compound & space group & system & experiment & functional & remark & result \\
\hline
MgHg3O4 & Pm & - & - & SevenNet-0+D3(BJ) (machine-learned potential) & - & volume 16 Å³ per atom \\
CoVAs$_{2}$ & Pmn2$_{1}$, #31 & - & - & r²SCAN & - & net magnetic moment μ 0.5 μB/atom \\
Ba3Sn2 & P43212 & -1% uniaxial strain along [001] & - & r²SCAN & - & average lateral strain 0.282 % \\
Ni3Cu4 & I4/mmm & at 4 GPa & - & PBEsol & - & volume change -1.981 % \\
Zn2AsBr & P2 & +1.6% biaxial strain in the (001) plane, other dimensions held & - & PBE+D3(BJ) & - & m$_{h}$* (harmonic average over directions) 0.214 mₑ; E$_{strain}$ 2.330 meV/atom; ⟨σ$_{∥}$⟩ (tension positive) 1.162 GPa \\
HfZrNb$_{2}$N$_{4}$ & P2/m, #10 & +0.8% biaxial strain in the (001) plane & - & PET-OMat-S (machine-learned potential) & - & volume 12 Å³ per atom \\
ordered MnGa$_{0.5}$Al$_{0.5}$ & Pmmm, #47 & spins alternating (100) planes & - & PBE & - & density 6.319 g cm⁻³; mean nearest-neighbor separation 2.657 Å \\
beta-NaS & P6$_{3}$/mmc, #194 & +3% biaxial strain in the (0001) plane & unstrained NaS (β, Li2O2 type, P63/mmc): a = 4.494, c = 10.228 Å (X-ray diffraction), density = 2.05 g/cm³ & r²SCAN & - & lattice parameter a 4.576 Å; c 10.06 Å; density 2.004 g cm⁻³; mean nearest-neighbor separation 2.541 Å; smallest first-neighbour distance of sulfur 2.151 Å; maximum distance from S to its first-shell neighbors 2.151 Å \\
As$_{4}$P$_{3}$Br$_{3}$ & - & sheet, +2.4% uniaxial strain along a shortest lattice vector & - & PBEsol & doubtful & CBM depth below vacuum 4.7 eV \\
ordered Zr$_{0.5}$Ti$_{0.5}$O$_{2}$ & Pmma, #51 & - & Zr0.5Ti0.5O2 (zirconium titanate, Zr/Ti disordered, Pbcn): highest zone-centre phonon = 790 cm⁻¹ (powder, Raman spectroscopy) & r²SCAN & without LO-TO splitting & highest phonon wavenumber at q = 0 (without LO–TO splitting) 676 cm⁻¹ \\
InGaAl2N4 & P-6m2 & at 6 GPa & - & PBEsol & - & volume 11 Å³ per atom \\
ZrSiO$_{4}$ & Cmmm, #65 & - & ZrSiO4 (tetragonal, I41/amd): formation enthalpy = -486.4 kcal/mol (298 K) & LDA & - & enthalpy of formation -3.2 eV atom⁻¹ \\